Calculated properties

Q: What does DFT-r2SCAN give for tetragonal TbMnSi (P4/nmm, no. 129)?
A: The interband ε2 (0.5 eV) is 27, the interband ε2 (0.75 eV) is 24, the interband ε2 (1 eV) is 26, the interband ε2 (1.25 eV) is 23, the interband ε2 (1.5 eV) is 20 and the interband ε2 (2 eV) is 20.

Q: What does r2SCAN+rVV10 give for triclinic C₁₈H₂₀O₄ (P1̄, no. 2)?
A: The computed band gap is 4.03 eV.

Task: estimate the DFT-r2SCAN result for monoclinic Nb₄Ni₂In₅ (P2/m, no. 10).
Answer: plasma frequency 2.50 eV, rms Fermi velocity 3.08 ×10⁵ m/s, resistivity times mean free path 25.7 ×10⁻¹⁶ Ω m², lowest plasma frequency 2.30 eV, highest plasma frequency 2.71 eV and resistivity times mean free path along best axis 22.1 ×10⁻¹⁶ Ω m²

Task: estimate the r2SCAN+rVV10 result for monoclinic La₆Ge₂PTe₃ (C2/m, no. 12).
Answer: states at the Fermi level per eV per atom of its element (La 5d) 0.35, states at the Fermi level per eV per atom of its element (La 4f) 0.041, states at the Fermi level per eV per atom of its element (Ge 4s) 0.001, states at the Fermi level per eV per atom of its element (Ge 4p) 0.10, states at the Fermi level per eV per atom of its element (P 3p) 0.037 and states at the Fermi level per eV per atom of its element (Te 5s) 0.001

Task: estimate the DFT-HSE06 result for orthorhombic RbCu₄Br₇ (Pmn2₁, no. 31).
Answer: computed least direct gap 0.08 eV

Q: What does DFT-r2SCAN give for monoclinic Y₃Pt₂Ge₄ (C2/m, no. 12)?
A: The elastic constant (C11) is 160 GPa, the elastic constant (C12) is 79.3 GPa, the elastic constant (C13) is 70.7 GPa, the elastic constant (C22) is 204 GPa, the elastic constant (C23) is 86.3 GPa and the elastic constant (C33) is 164 GPa.

Task: estimate the r2SCAN+U result for cubic LaCrO₃ (Pm3̄m, no. 221).
Answer: largest spin moment within a sphere 2.31 μB
Experimentally, LaCrO3 (Pnma) has an ordered moment of 2.8 μB (powder, for Cr, neutron diffraction).

Task: estimate the r2SCAN with spin–orbit coupling result for triclinic C₁₇H₁₀BrNO₃ (P1̄, no. 2).
Answer: valence spin splitting 0.00 meV, valence spin splitting coefficient α 0.00 eV Å, conduction spin splitting 0.00 meV and conduction spin splitting coefficient α 0.00 eV Å

Task: estimate the DFT-r2SCAN result for tetragonal TaNbPd (I4mm, no. 107).
Answer: mean Bader charge (Ta) 0.41 e, mean Bader charge (Nb) 0.51 e and mean Bader charge (Pd) -0.91 e

Q: What does r2SCAN+rVV10 give for triclinic C₄H₉Br₂NO₂Pb₂ (P1̄, no. 2)?
A: The elastic constant (C45) is 0.9 GPa, the elastic constant (C46) is 0.3 GPa and the elastic constant (C56) is -0.9 GPa.

Task: estimate the DFT-r2SCAN result for Ba3Mg4Zn4 (Immm).
Answer: electrons per atom (filled shells, Ba 5p) 6.0, band centre from the Fermi level (filled shells, Ba 5p) -14.02 eV, electrons per atom (filled shells, Zn 3d) 10 and band centre from the Fermi level (filled shells, Zn 3d) -7.33 eV

Task: estimate the DFT-r2SCAN result for orthorhombic Sc₂PdCuIn₄ (Amm2, no. 38).
Answer: width of hyperbolic range 0.00 eV and mean interband ε2 from 800 to 2500 nm 33